Calculated properties

compound	symmetry	method	remark	E_form [eV per atom]	experimental value
TiSiN2O	Cc	MACE-MPA-0+D3(BJ) (machine-learned potential)	doubtful: it relaxed to a cell whose proportions differ from the given one's by over 8%	-1.8	-
SrMg2	Cmcm	PET-OMAD-S (machine-learned potential)	-	0.0	SrMg2 (P63/mmc): formation enthalpy = -0.0738 eV per atom
Ti2IrCo5	Amm2	PBEsol	-	-0.3	-
TaV2MoO6	R3	PBE	doubtful	-2.1	-